First-principles data

formula  space group  case  theory  remark  result  measured
rhombohedral ordered HgSe0.75Te0.25  R3m, no. 160  +2.4% biaxial strain in the (11-20) plane  HSE06  -  average volume per atom 31.8 Å^3/atom  -
cubic Y3AlO  Pm-3m, no. 221  -  PBEsol  -  bulk modulus B 91 GPa  -
tetragonal Al3N2As  I-4m2, no. 119  -  HISS  doubtful  computed Eg (direct) 1.364 eV  -
hexagonal VS  P-6m2, no. 187  -  PBEsol  -  average volume per atom 12.7 Å^3/atom  VS (P63/mmc): volume 14.21 Å³/atom (diffraction)
trigonal Co2Al2Si  P-3m1, no. 164  -  HISS  -  computed Eg 0.00 eV  -
tetragonal ordered Sn0.25Ge0.75  P-4m2, no. 115  -  PBEsol  -  ΔEf 0.04 eV atom⁻¹  -
monoclinic InAl3Sb2As2  Cm, no. 8  -  SCAN+rVV10  doubtful: the gap is so narrow that the bands may be inverted  electron effective mass 0.10 m₀  -
BaSnTe2  R-3m  -  HSE06  -  average volume per atom 38.0 Å^3/atom  -
Ga6ScAlO12  R-3  -  MACE-MPA-0 (machine-learned potential)  -  ΔEf -2.29 eV atom⁻¹  -
trigonal SiGe4C  P3m1, no. 156  +2.25% uniaxial strain along [1-100]  r²SCAN+SOC  -  average volume per atom 19.0 Å^3/atom  -
AuIn2  Fm-3m  +1.5% uniaxial strain along [110]  r2SCAN  without LO-TO splitting  top zone-centre optical mode 120 cm⁻¹  -
tetragonal ordered Li2S0.5Se0.5  P4/mmm, no. 123  -  B1WC  -  computed Eg (direct) 3.971 eV  -
monoclinic SbNO  Cc, no. 9  -  HSE06  -  average volume per atom 20.8 Å^3/atom  -
tetragonal ordered Sc0.5Al0.5N  P-4m2, no. 115  at 4 GPa  HSE06  -  computed Eg (direct) 4.208 eV  -
orthorhombic HfTaW2C4  Cmmm, no. 65  -  LDA  -  average DOS within approximately ±0.2 eV of the Fermi level 0.358 states/eV per atom  -
trigonal CsKBaMnBr6  P3m1, no. 156  -  MACE-MPA-0 (machine-learned potential)  doubtful: the cell and its end members may not have kept one structure  ΔE_mix vs. P-3m1 Cs2BaMnBr6 and P-3m1 K2BaMnBr6 1.126 meV/atom  -
orthorhombic ordered Ge0.5Si0.5O2  Cmmm, no. 65  +3% shear strain between [001] and [100]  LDA  -  strain energy 5.285 meV/atom; τ_shear 6.725 GPa  -
cubic FeCo2Ga  Fm-3m, no. 225  +1.5% uniaxial strain along [111]  CHGNet 0.3.0 (machine-learned potential)  -  strain energy 1.449 meV/atom; tension-positive uniaxial stress 2.562 GPa  -
trigonal MgLaCuP2  P3m1, no. 156  -  AM05  doubtful: it includes the strain energy of another functional's geometry  ΔEf -0.89 eV atom⁻¹  -
monoclinic In2GaAlAs3P  Cm, no. 8  +2% biaxial strain in the (001) plane, other dimensions held  HSE06  -  lowest optical-branch frequency at the BZ center (negative for an imaginary mode) 58.23 cm⁻¹  -
hexagonal BaBr2  -  -3% uniaxial strain along [1-100]  PBE0  -  computed Eg 5.73 eV  -
orthorhombic AgAuIn2  Amm2, no. 38  -  optB88-vdW  -  average DOS within approximately ±0.2 eV of the Fermi level 0.312 states/eV per atom  -
In5GaAs3Bi3  P3m1  -  r2SCAN  -  mass per unit volume 6.401 g cm⁻³; avg. NN distance rNN 2.706 Å; cell parameter a 4.492 Å; lattice constant c 22.20 Å; Bi-site bond length averaged over the 4 nearest neighbours 2.860 Å  -
tetragonal TiZnIn2  P4/mmm, no. 123  -  HSE06  doubtful: differences from other cells or methods may come from unequal k-meshes, smearings or other settings; without LO-TO splitting  top zone-centre optical mode 239 cm⁻¹  -